DFT results

Task: estimate the HSE06@PBE result for indium tantalate (Cmc2_1, #36) (in the TlTaO4 lattice).
Answer: calculated E_gap 2.93 eV

Task: estimate the r2SCAN result for copper (I4/mmm, #139) (remark: doubtful).
Answer: avg. Fermi velocity vF 11.38 10⁵ m/s

Task: estimate the PBE result for ordered AlAs0.75Sb0.25 (Cm, #8) (+0.5% biaxial strain parallel to (010)).
Answer: cell parameter a 13.80 Å, unit cell dimension b 4.132 Å, cell parameter along the c axis 7.209 Å, density 3.729 g/cm3, average nearest-neighbor distance ⟨dNN⟩ 2.511 Å and shortest bond length from As to its first coordination sphere 2.472 Å

Q: What does PBE give for MgAg4Sn (F-43m, #216) (remark: doubtful)?
A: The electronic DOS in a window of about ±0.2 eV centered on the Fermi energy is 0.182 states/eV per atom.

Task: estimate the PBE+U result for TlCoO2 (Pna21).
Answer: V/N 15.9 Å³ per atom

Q: What does r2SCAN give for ordered Ta0.5Nb0.5P (Imm2, #44) (+1.5% [010] uniaxial strain)?
A: The calculated E_gap is 0.00 eV.

Experiment gives Si (Fd-3m) at ambient pressure an electron mass of 0.191 mₑ (the transverse mass).
Q: What does PBE give for open-framework Si (Si24) (Cmcm) (at 8 GPa)?
A: The effective mass of electrons is 0.29 mₑ.

Q: What does PBE give for Ni5Se8 (C2/m, #12)?
A: The cell parameter a is 10.23 Å, the unit cell dimension b is 7.211 Å, the cell parameter along the c axis is 8.043 Å, the density is 6.642 g/cm3, the average nearest-neighbor distance ⟨dNN⟩ is 2.407 Å and the conventional unit cell angle β is 128.8 degrees.

Q: What does SevenNet-l3i5 (machine-learned potential) give for Zr7As4O8 (P-1) (remark: doubtful: it relaxed to a cell whose proportions differ from the given one's by over 8%)?
A: The V/N is 16.6 Å³ per atom.

Q: What does SCAN give for TiSn3S8 (Cmmm) (at 1.5 GPa)?
A: The calculated E_gap is 0.00 eV.

Task: estimate the PBE result for MnCu2 (Pnma, #62) (+3% [100] uniaxial strain).
Answer: V/N 12.7 Å³ per atom

Q: What does LDA give for an ultrathin sheet of ordered AlSe0.5S0.5 (remark: without LO-TO splitting)?
A: The top zone-centre optical mode is 485 cm^-1.